| compound | symmetry | case | method | result | measured |
|---|---|---|---|---|---|
| Mg2SrBa | P4/mmm | - | PBEsol | lattice constant a 5.969 Å; lattice constant c 4.167 Å; density 3.059 g/cm³; mean distance to the nearest neighbour 3.640 Å | - |
| dimanganese nitride (Mn2N) | P63/mmc | +2.4% biaxial strain in the (0001) plane | r2SCAN | lattice constant a 2.669 Å; lattice constant c 8.648 Å; density 7.714 g/cm³; mean distance to the nearest neighbour 1.963 Å; shortest distance from N to its first shell of neighbours 1.963 Å; longest distance from N to its first shell of neighbours 1.963 Å | unstrained Mn2N (phase not stated): density = 6.572 g/cm³ (X-ray density); unstrained Mn2N (ζ, hP3, P63/mmc): a = 2.83 Å |
| SnCuLaS3 | P21/m | -1% biaxial strain in the (001) plane | PBEsol | lattice constant a 3.995 Å; lattice constant b 10.67 Å; lattice constant c 6.656 Å; density 5.121 g/cm³; mean distance to the nearest neighbour 2.467 Å; shortest distance from Cu to its first shell of neighbours 2.309 Å | - |
| PtGe2 | Pnnm | - | r2SCAN | lattice constant a 5.763 Å; lattice constant b 6.218 Å; lattice constant c 2.970 Å; density 10.62 g/cm³; mean distance to the nearest neighbour 2.506 Å | a = 5.779, b = 6.197, c = 2.914 Å (diffraction, on the paper's own axes) |
| MgHgTe2 | I-42d | - | r2SCAN | lattice constant a 6.502 Å; lattice constant c 13.10 Å; density 5.760 g/cm³; mean distance to the nearest neighbour 2.809 Å; shortest distance from Hg to its first shell of neighbours 2.849 Å; longest distance from Hg to its first shell of neighbours 2.849 Å | - |
| half-Heusler RuZrTe | - | +1.6% uniaxial strain along [111] | r2SCAN | lattice constant a 6.307 Å; density 8.471 g/cm³; mean distance to the nearest neighbour 2.721 Å; shortest distance from Ru to its first shell of neighbours 2.719 Å; longest distance from Ru to its first shell of neighbours 2.766 Å; mean transverse strain -0.493 % | - |
| rock salt barium monoxide | Fm-3m | - | r2SCAN | lattice constant a 5.544 Å; density 5.976 g/cm³; mean distance to the nearest neighbour 2.772 Å; mean distance from Ba to its 6 nearest neighbours 2.772 Å | a = 5.523 Å (face-centred cubic), density = 6.001 g/cm³ (rock salt, 296 K, X-ray density) |
| Ti2TaNbRu4 | P4/mmm | - | r2SCAN | lattice constant a 4.399 Å; lattice constant c 6.237 Å; density 10.64 g/cm³; mean distance to the nearest neighbour 2.692 Å | - |
| V4GePN2 | P-6m2 | - | r2SCAN | lattice constant a 3.017 Å; lattice constant c 11.42 Å; density 6.187 g/cm³; mean distance to the nearest neighbour 2.141 Å | - |
| silver aluminum oxide (AgAlO2) | Pna21 | +1.5% uniaxial strain along [001] | r2SCAN | lattice constant a 5.366 Å; lattice constant b 6.923 Å; lattice constant c 5.499 Å; density 5.425 g/cm³; mean distance to the nearest neighbour 1.908 Å; shortest distance from O to its first shell of neighbours 1.759 Å | AgAlO2 (Pna21): a = 5.431, b = 6.98, c = 5.375 Å (diffraction, on the paper's own axes) |
| CuScOS | P4/nmm | at 5 GPa | r2SCAN | lattice constant a 3.585 Å; lattice constant c 8.100 Å; density 4.994 g/cm³; mean distance to the nearest neighbour 2.213 Å; mean distance from the Sc site to its 4 nearest neighbours 2.067 Å | - |
| NiAu | P4/nmm | - | PBEsol | lattice constant a 2.836 Å; density 15.46 g/cm³; mean distance to the nearest neighbour 2.508 Å | - |
| gamma′-GaSe | R-3m | at 2 GPa | HSE06+D3 | lattice constant a 3.728 Å; lattice constant c 23.42 Å; density 5.255 g/cm³; mean distance to the nearest neighbour 2.432 Å; shortest distance from Ga to its first shell of neighbours 2.423 Å; longest distance from Ga to its first shell of neighbours 2.442 Å | GaSe (hexagonal, layered) at ambient pressure: density = 5.03 g/cm³ |
| ZnCdTe2 | Pmm2 | +2% biaxial strain in the (001) plane | HSE06 | lattice constant a 4.568 Å; lattice constant b 4.568 Å; lattice constant c 18.73 Å; density 5.518 g/cm³; mean distance to the nearest neighbour 2.745 Å; shortest distance from Te to its first shell of neighbours 2.701 Å | - |
| niobium dioxide (NbO2) | R3m | - | r2SCAN+D3(BJ) | lattice constant a 2.959 Å; lattice constant c 14.56 Å; density 5.635 g/cm³; mean distance to the nearest neighbour 2.069 Å; mean distance from Nb to its 6 nearest neighbours 2.069 Å | NbO2 (I41/a): density = 5.9 g/cm³ (single crystal, 293 K) |
| GaN | R3m | at 2.5 GPa | r2SCAN | lattice constant a 3.168 Å; lattice constant c 38.76 Å; density 6.189 g/cm³; mean distance to the nearest neighbour 1.939 Å; shortest distance from Ga to its first shell of neighbours 1.938 Å; longest distance from Ga to its first shell of neighbours 1.942 Å | GaN (zincblende, wurtzite) at ambient pressure: density = 6.1 g/cm³ (300 K) |
| Sc3Pd2Al3Si | P-62m | - | PBEsol | lattice constant a 7.068 Å; lattice constant c 3.583 Å; density 4.893 g/cm³; mean distance to the nearest neighbour 2.665 Å | - |
| Mg2BaSeS2 | Immm | -3% uniaxial strain along [001] | r2SCAN | lattice constant a 4.168 Å; lattice constant b 5.318 Å; lattice constant c 12.90 Å; density 3.820 g/cm³; mean distance to the nearest neighbour 2.626 Å; shortest distance from S to its first shell of neighbours 2.475 Å | - |
| BiCuSrSe3 | P21/m | - | r2SCAN | lattice constant a 8.776 Å; lattice constant b 4.128 Å; lattice constant c 9.021 Å; density 6.217 g/cm³; mean distance to the nearest neighbour 2.752 Å; β of the conventional cell 102.6 ° | - |
| ZnRu2W | Fm-3m | - | r2SCAN | lattice constant a 6.077 Å; density 13.36 g/cm³; mean distance to the nearest neighbour 2.632 Å; shortest distance from W to its first shell of neighbours 2.632 Å; longest distance from W to its first shell of neighbours 2.632 Å | - |
| ZnCu2SiSSe3 | Cm | +1.6% biaxial strain in the (001) plane | HSE06 | lattice constant a 7.823 Å; lattice constant b 7.891 Å; lattice constant c 6.660 Å; density 4.860 g/cm³; mean distance to the nearest neighbour 2.282 Å; shortest distance from Se to its first shell of neighbours 2.299 Å | - |
| WO3 | Pbcn | at 12 GPa | HSE06 | lattice constant a 7.083 Å; lattice constant b 7.407 Å; lattice constant c 7.199 Å; density 8.153 g/cm³; change in volume -14.48 % | WO3 (orthorhombic, Pbcn) at ambient pressure: density = 7160 kg/m³ (298 K) |
| wurtzite-stannite copper zinc silicon sulfide | - | +2.25% uniaxial strain along [001] | r2SCAN | lattice constant a 7.274 Å; lattice constant b 6.374 Å; lattice constant c 6.253 Å; density 3.996 g/cm³; mean distance to the nearest neighbour 2.208 Å; shortest distance from Zn to its first shell of neighbours 2.330 Å | Cu2ZnSiS4 (Pmn21): a = 7.437, b = 6.4, c = 6.139 Å (single crystal, 296 K, single-crystal X-ray diffraction, on the paper's own axes); unstrained Cu2ZnSiS4 (orthorhombic, Pmn21): density = 3.964 g/cm³ (calculated from X-ray cell) |
| Be4Te3Se | Amm2 | +2% biaxial strain in the (010) plane | HSE06 | lattice constant a 3.990 Å; lattice constant b 9.428 Å; lattice constant c 9.572 Å; density 4.591 g/cm³; mean distance to the nearest neighbour 2.360 Å; shortest distance from Be to its first shell of neighbours 2.292 Å | - |
| SnHgSr | P63mc | - | r2SCAN | lattice constant a 4.929 Å; lattice constant c 8.356 Å; density 7.685 g/cm³; mean distance to the nearest neighbour 3.053 Å; shortest distance from Sr to its first shell of neighbours 3.321 Å; longest distance from Sr to its first shell of neighbours 4.178 Å | - |
| Al2Ga2As3Sb | C2 | - | HSE06 | lattice constant a 12.96 Å; lattice constant b 5.802 Å; lattice constant c 5.802 Å; density 4.595 g/cm³; mean distance to the nearest neighbour 2.485 Å; β of the conventional cell 116.6 ° | - |
| Ni4SrO8 | R-3m | - | r2SCAN | lattice constant a 5.663 Å; lattice constant c 17.86 Å; density 4.524 g/cm³; mean distance to the nearest neighbour 1.932 Å | - |
| Co2CaO6 | P-31m | - | r2SCAN | lattice constant a 4.807 Å; lattice constant c 5.030 Å; density 4.189 g/cm³; mean distance to the nearest neighbour 1.878 Å; shortest distance from Co to its first shell of neighbours 1.819 Å; longest distance from Co to its first shell of neighbours 1.819 Å | - |
| CaMgAu2 | P4/mmm | - | r2SCAN | lattice constant a 3.456 Å; lattice constant c 6.876 Å; density 9.269 g/cm³; mean distance to the nearest neighbour 2.928 Å | - |
| Ni2ScSi2 | I4/mmm | - | r2SCAN | lattice constant a 3.797 Å; lattice constant c 9.514 Å; density 5.292 g/cm³; mean distance to the nearest neighbour 2.389 Å | a = 3.806, c = 9.579 Å (tetragonal) |
| IrNb | P4/mmm | - | r2SCAN | lattice constant a 2.860 Å; lattice constant c 3.873 Å; density 14.94 g/cm³; mean distance to the nearest neighbour 2.800 Å | a = 2.848, c = 3.863 Å (diffraction), density = 15.2 g/cm³ (L1_0) |
| La2Mg3Sr | P4/mmm | - | r2SCAN | lattice constant a 4.053 Å; lattice constant c 12.16 Å; density 3.644 g/cm³; mean distance to the nearest neighbour 3.480 Å | - |